| Compound | Symmetry | Case | Theory | Remark | Theoretical bandgap energy [eV] | experiment |
|---|---|---|---|---|---|---|
| tetragonal AgDyTe2 | P-42_1m | - | PBEsol+SOC | - | 0.00 | - |
| Hf2VCN2 | P3m1 | - | HSE06 | - | 0.00 | - |
| trigonal Y3PSe2 | P-3m1 | (11-20) face, 8.0 Å film | HSE06 | - | 0.00 | - |
| RuO2 | C2/m | (100) surface, 13.8 Å film | r2SCAN | - | 0.00 | bulk RuO2 (P42/mnm): band gap = 0 eV (a metal, no gap) |
| monoclinic Cu2Au5 | C2/c | (001) face, 10.8 Å film | HSE06 | - | 0.00 | - |
| monoclinic CuAl | P2_1/m | (010) face, 10.0 Å film | HSE06 | - | 0.00 | bulk CuAl (body-centered orthorhombic): band gap = 0 eV (metallic, no gap) |
| CuAg3Cd2Si2S4Te4 | C2 | - | HSE06 | - | 0.99 | - |
| InZrSc | - | (100) slab, about 8 Å thick, with Tl for the outermost In | HSE06 | - | 0.00 | - |
| hexagonal InCu2Ba | P6_3/mmc | (10-10) face, 11.7 Å film | PBEsol | - | 0.00 | - |
| monoclinic VMoTe4 | Cm | nanosheet, 3 layers | HISS+SOC | - | 0.00 | - |
| BeCu2I4 | I-42m | (101) surface, 15.8 Å film | WC | - | 2.34 | - |
| CrPd4 | I4/m | (001) surface, 5.8 Å film | r2SCAN | not the ground state | 0.00 | - |
| orthorhombic ordered Mg0.5Cd0.5O | Pmmn | (010) face, 4.5 Å film | HSE06 | - | 2.69 | - |
| R-Nb2O5 | C2/m | (010) surface, 9.6 Å film | HSE03 | - | 3.42 | bulk Nb2O5 (amorphous): band gap = 3.4 eV |
| monoclinic HfTeSe4 | C2/m | nanosheet, 2 layers | HSE06+D3 | doubtful: the k-points may have missed a band edge, or a crossing of bands | 1.38 | - |
| rhombohedral SnIn3Au3 | R-3 | (11-20) face, 8.2 Å film | HSE06 | - | 0.00 | - |